DFT results

Ba2MgIn3Sn4 [No. 115]; r2SCAN; volume 31.2 Å³/atom
CoRh2Ir8 [No. 12]; r2SCAN; volume 13.9 Å³/atom
orthorhombic AgNbO3 [No. 57]; r2SCAN; volume 12.2 Å³/atom [measured: volume 12.15 Å³/atom (292 K, diffraction)]
RbLiGeBr4 [No. 11]; r2SCAN+rVV10; volume 30.6 Å³/atom